Calculated properties

- spinel ZnNi2O4: revTPSS density of states within about 0.4 eV of the Fermi level 0.469 states/eV per atom, spin polarisation near the Fermi level 97.78 %, largest spin moment on one atom 0.832 μB
- Al3 Ga1 In2 Sb6 in P3m1: GGA-PBE elastic constant C44 19.85 GPa, Poisson's ratio (Hill average) 0.265, Vickers hardness (empirical estimate) 3.626 GPa, longitudinal speed of sound in a polycrystal 3.962 km/s, transverse speed of sound in a polycrystal 2.242 km/s, elastic Debye temperature 233.4 K
- forsterite (Mg2SiO4) in Pnma, at 2.5 GPa: GGA-PBE volume 10 Å³ per atom [experiment: Mg2SiO4 (Pnma) at ambient pressure: volume 10.37 Å³/atom (298 K, diffraction)]
- Mo1 W1 in Cmmm, ε_biax = +1.5% in the (010) plane: LDA (remark: without LO-TO splitting) top optical phonon 244 cm⁻¹
- Al1 Ga1 Sb2 in P-4m2: GGA-PBEsol volume 29 Å³ per atom
- Ge1 O6 Si1 Ti1 in P2: MACE-MPA-0 (machine-learned potential) lowest optical phonon at the zone centre (negative if imaginary) -75.35 cm⁻¹
- Co5 Cu1 in P-6m2, ε_biax = +1.5% in the (0001) plane: GGA-PBE density of states within about 0.2 eV of the Fermi level 0.877 states/eV per atom, spin polarisation near the Fermi level -62.83 %, largest spin moment on one atom 1.626 μB, energy relative to the unstrained cell 5.935 meV/atom, mean in-plane stress, positive in tension 5.791 GPa
- RbTlTe2 in P63/mmc: WC volume 37 Å³ per atom